Crystal  Space group  System  Functional  Remark  Calculated band-gap energy [eV]  measured
NaPS2  C2/c  -  HSE06 hybrid DFT  -  2.11  -
BaCd4La  F-43m  fixed BaMg4La cell  HSE06 hybrid DFT  -  0.00  -
K2TlTaSe4  I-42m  -  r2SCAN meta-GGA  -  2.44  -
Ga4AlN2As3  R3m  -  WC  -  0.00  -
rhombohedral lanthanum aluminum oxide  R-3c  ε_biax = +2.4% in the (10-10) plane, all other strains zero  DFT-LDA  -  3.76  unstrained LaAlO3 (perovskite, R-3c): band gap 5.6 eV
CVZr2  P-6m2  fixed Zr2TiC cell  HSE06 hybrid DFT  -  0.00  -
MoCuAl4  R-3m  -  HSE06 hybrid DFT  -  0.00  -
BeCd3Se2Te2  Cmm2  -  DFT (PBEsol)  -  0.89  -
GaAl2BN4  P3m1  -  HSE06 hybrid DFT  -  4.89  -
zinc-blende aluminium arsenide  F-43m  ε_biax = +1% in the (111) plane, all other strains zero  r²SCAN+D3(BJ)  -  1.79  unstrained AlAs (zincblende, F-43m): band gap 2.15 eV (298 K)
AgAuCuSbSe4  P222  fixed AgAuCuSbTe4 cell  r2SCAN meta-GGA  -  0.00  -
CuMgO2  Cmme  uniaxial strain ε = +1.5% along [010]  PBEsol+U  -  0.00  -
CuIn3La4  Pmm2  uniaxial strain ε = +1% along [010]  HSE06 hybrid DFT  -  0.00  -
Lu2S2Te  P-3m1  -  HSE06 hybrid DFT  -  2.24  -
BeZnGe2Sb3P  P1  on the lattice of BeZnSi2Sb3P  DFT-LDA  doubtful: the gap is so narrow that the bands may be crossed or inverted  0.14  -
Mg2PbSb4Si  I-4  -  optB88-vdW  -  0.16  -
AsRhTi  F-43m  uniaxial strain ε = -1% along [111]  GW (G₀W₀@HSE06)  -  1.36  -
MgZnSSe  Pmm2  at 0.5 GPa  DFT (PBEsol)  -  1.99  -
MgCeSn  I4/mmm  +2% biaxial strain in the (100) plane  HSE06 hybrid DFT  -  0.00  -
AsNb3P5Ta2V  Cm  -  HSE06 hybrid DFT  -  0.00  -
Br3ClF4Rb2Sc2  I4mm  ε_biax = -4.5% in the (001) plane, all other strains zero  DD-RSH-CAM  -  7.77  -
beta-vanadia  -  -  HSE06+D3(BJ)  -  3.02  V2O5 (orthorhombic layered (Pmmn)): optical gap 2.3 eV (single crystal, 300 K, transmission EELS)
HgPb2S2Se  C2/c  -  HSE06 hybrid DFT  -  1.34  -
Ca2SnTe3  P-3m1  -  TPSSh  -  1.77  -